As measured, SnSSe (alloy, P-3m1) has a band gap of 1.59 eV (nanostructure, diffuse reflectance). SnSSe in P3m1 was studied in DFT-HSE06, where its calculated band-gap energy equals 1.20 eV. Within HSE06@PBE, barium lead tungsten oxide (Ba₂PbWO₆) in I4/m (in the Ba₂CaWO₆ lattice) is found to have a calculated band-gap energy of 2.69 eV. RbLaAsCl in R3m (+1% (0001) biaxial strain) was studied in HSE06@PBE, where its calculated band-gap energy equals 2.68 eV. ordered Sn₀.₅Si₀.₅O₂ in P2₁ was studied in DFT-HSE06, where its calculated band-gap energy equals 4.96 eV.